vanadium tetraphosphide (VP4) [No. 15] by r2SCAN => mean atomic volume 16.6 Å3/atom
ordered Np2Se3.5S1.5 [No. 6] by r2SCAN => mean atomic volume 22.5 Å3/atom
Cs4BiSbCl12 [R-3m] by r2SCAN+rVV10 => crystal density 3.77 g/cc, energy above the lowest-energy combination of other phases 13 meV per atom, cohesive energy (E_coh) 3.07 eV atom⁻¹
LiOsB [Fdd2], no spin by r2SCAN => mean atomic volume 12.0 Å3/atom
potassium sodium chromium oxide KNaCrO4 [No. 2], no spin by r2SCAN => B_0 24 GPa
cesium strontium technetium oxide CsSr2TcO6 [No. 146] by r2SCAN => formation energy -2.23 eV atom⁻¹
Cs2PdTeO5 [C2/m] by r2SCAN => crystal density 5.89 g/cc, energy above the lowest-energy combination of other phases 39 meV per atom, cohesive energy (E_coh) 3.72 eV atom⁻¹
B2 nickel monoaluminide by PBEsol => mean atomic volume 11.7 Å3/atom; vs experiment: volume = 11.96 Å³/atom (diffraction)